Calculated properties

In the lab, CuBr (F-43m) shows a C11 of 43.5 GPa, a C12 of 34.9 GPa and a C44 of 14.7 GPa. We ran PET-OMat-S (machine-learned potential) on zincblende CuBr and found that its shear modulus (VRH average) is 12.43 GPa, its Young's modulus (Voigt–Reuss–Hill average) is 34.13 GPa, its elastic constant C11 is 53.81 GPa, its elastic constant C12 is 40.33 GPa, its elastic constant C44 is 18.70 GPa and its ν (Hill average) is 0.373.
In the lab, AgCl (Fm-3m) shows a shear modulus of 8.03 GPa (isotropic average of measured elastic constants) and a Young's modulus of 20 GPa. In the lab, AgCl (cerargyrite, Fm-3m) shows a Poisson's ratio of 0.41. We ran SevenNet-0 (machine-learned potential) on zincblende AgCl and found that its shear modulus (VRH average) is 4.53 GPa, its Young's modulus (Voigt–Reuss–Hill average) is 13.03 GPa, its elastic constant C11 is 37.27 GPa, its elastic constant C12 is 33.70 GPa, its elastic constant C44 is 8.29 GPa and its ν (Hill average) is 0.438.
When Cu2 In1 O4 Sc1 [P-3m1] is calculated with WC, the shear modulus (VRH average) is 34.90 GPa, the Young's modulus (Voigt–Reuss–Hill average) is 96.60 GPa, the elastic constant C11 is 191.5 GPa, the elastic constant C12 is 75.15 GPa and the elastic constant C13 is 107.1 GPa.
When Nb1 O4 W1 [Cmmm] is calculated with PBE, the shear modulus (VRH average) is 121.9 GPa and the Young's modulus (Voigt–Reuss–Hill average) is 315.8 GPa.
When Pt1 S2 Se2 Sn1 [Pm] is calculated with PET-OMat-S+D3(BJ) (machine-learned potential), the shear modulus (VRH average) is 29.99 GPa, the Young's modulus (Voigt–Reuss–Hill average) is 75.46 GPa and the ν (Hill average) is 0.258.
When Bi1 I2 S2 Sb1 [Pmn2₁] is calculated with SevenNet-0+D3(BJ) (machine-learned potential), the shear modulus (VRH average) is 9.04 GPa, the Young's modulus (Voigt–Reuss–Hill average) is 23.90 GPa and the ν (Hill average) is 0.322.
We ran PBE on Ba1 C1 Cl1 N1 O1 [P2₁/m] and found that its shear modulus (VRH average) is 14.85 GPa, its Young's modulus (Voigt–Reuss–Hill average) is 38.10 GPa, its ν (Hill average) is 0.283, its longitudinal sound velocity v_l (polycrystalline) is 3.708 km/s and its isotropic aggregate V_S is 2.039 km/s.
Experiment gives Al (Fm-3m) a shear modulus of 27 GPa (fcc), a Young's modulus of 70 GPa (bulk), a C11 of 108.2 GPa (fcc), a C12 of 60.4 GPa (at room temperature, on a single crystal), a C44 of 28.5 GPa (single crystal, 293 K, ultrasonic) and a Poisson's ratio of 0.33 (fcc). We ran EAM (force field) on fcc Al and found that its shear modulus (VRH average) is 25.66 GPa, its Young's modulus (Voigt–Reuss–Hill average) is 69.08 GPa, its elastic constant C11 is 104.6 GPa, its elastic constant C12 is 59.95 GPa, its elastic constant C44 is 28.15 GPa and its ν (Hill average) is 0.346.
When Fe5 Pd1 [P-3m1] is calculated with EAM (force field), the shear modulus (VRH average) is 40.51 GPa, the Young's modulus (Voigt–Reuss–Hill average) is 109.3 GPa, the elastic constant C11 is 204.3 GPa, the elastic constant C12 is 90.90 GPa, the elastic constant C13 is 67.82 GPa and the elastic constant C33 is 224.7 GPa.
When As2 Nb3 P2 Ta1 [Pmm2] is calculated with PET-OMat-S (machine-learned potential), the shear modulus (VRH average) is 96.62 GPa, the Young's modulus (Voigt–Reuss–Hill average) is 244.8 GPa, the ν (Hill average) is 0.267, the longitudinal sound velocity v_l (polycrystalline) is 6.076 km/s, the isotropic aggregate V_S is 3.427 km/s and the θ_D^el is 441.9 K.
When SnO2 (P42/mnm) is measured, the shear modulus is 101.7 GPa, the Young's modulus is 263 GPa (298 K), the C11 is 261.7 GPa (cassiterite (rutile structure), 298 K), the C12 is 177.2 GPa (cassiterite (rutile structure), 298 K) and the C13 is 155.5 GPa (single crystal). When rutile SnO₂ [P4₂/mnm] is calculated with PBE, the shear modulus (VRH average) is 84.36 GPa, the Young's modulus (Voigt–Reuss–Hill average) is 217.7 GPa, the elastic constant C11 is 210.8 GPa, the elastic constant C12 is 142.1 GPa and the elastic constant C13 is 128.5 GPa.
When Al2 Ga1 In1 O6 [R3] is calculated with MACE-MPA-0+D3(BJ) (machine-learned potential), the shear modulus (VRH average) is 100.8 GPa, the Young's modulus (Voigt–Reuss–Hill average) is 260.3 GPa, the elastic constant C11 is 376.1 GPa, the elastic constant C12 is 158.4 GPa, the elastic constant C13 is 118.9 GPa and the elastic constant C33 is 332.0 GPa.